Computed values

GaTaO$_{4}$ in C2/m / SCAN / theoretical band gap E$_{g}$: 4.2 eV; vs experiment: GaTaO4 (P2/c): band gap = 4.61 eV (powder, diffuse reflectance)